Simulation summary

Experiment gives Cu (Fm-3m) a longitudinal speed of sound of 4.7 km/s (polycrystal, 293 K). Experiment gives Cu (fcc, Fm-3m) a Poisson's ratio of 0.35 (293 K) and a transverse speed of sound of 2310 m/s (polycrystal). Within LDA, hcp copper is found to have a c13 of 123.6 GPa, a c33 of 357.8 GPa, a c44 of 58.38 GPa, an isotropic Poisson ratio (VRH) of 0.345, a longitudinal sound speed in the polycrystalline material of 5.457 km/s and a vt (polycrystal) of 2.655 km/s. Hf5Mn4Cu [P4/mmm] (+1.2% uniaxial strain along [110]) was studied in PBEsol (remark: doubtful), where its average DOS within approximately ±0.2 eV of the Fermi level equals 1.061 states/eV per atom, its maximum local spin moment equals 0.911 μ_B and its strain energy equals 0.929 meV per atom. FeNi6 [R-3m] was studied in EAM (force field), where its arithmetic mean of the Voigt and Reuss shear moduli equals 75.51 GPa, its polycrystalline Young's modulus (Hill) equals 197.1 GPa, its c11 equals 303.7 GPa, its c12 equals 116.2 GPa, its c13 equals 87.75 GPa and its c33 equals 327.4 GPa. ordered ZnSe0.2Te0.8 [I-4m2] was studied in CAM-B3LYP, where its cell volume per atom equals 28 Å3/atom. Within HSE06, Zr4WC4 [I4/m] is found to have a lowest optical-branch frequency at the BZ center (negative for an imaginary mode) of 162.7 cm⁻¹. Within PBEsol0, ZrPt2S4Se2 [P3m1] is found to have an onset energy of strong light absorption (abs. coeff. 10/μm) of 2.327 eV, a reflectivity R(λ = 589 nm) of 38.59 %, a refractive index at 589 nm of 4.278, an imaginary part of the refractive index at 589 nm of 0.095, a refractive index at 193 nm of 2.093 and an imaginary part of the refractive index at 193 nm of 1.230. Ba6MgAg [I4/mmm] was studied in PBEsol (remark: without LO-TO splitting), where its highest optical phonon frequency at Γ equals 167 cm⁻¹. Y6In2CN [P4/mmm] was studied in PBEsol, where its cell volume per atom equals 22 Å3/atom. ScTi2CrO6 [R3] was studied in HSE06 (remark: doubtful: it includes the strain energy of another functional's geometry), where its formation energy from the elements equals -3.1 eV atom⁻¹. Ga2InAs2Sb [P3m1] was studied in GAM, where its cell volume per atom equals 29 Å3/atom. Within r²SCAN, Y3Co4As4 [Immm] is found to have an average DOS within approximately ±0.4 eV of the Fermi level of 0.643 states/eV per atom. Experiment gives unstrained Nb2O5 (C2/c) a volume of 11.91 Å³/atom (diffraction). N-Nb2O5 [C2/m] (-3.6% biaxial strain in the (001) plane) was studied in HSE06, where its cell volume per atom equals 13 Å3/atom.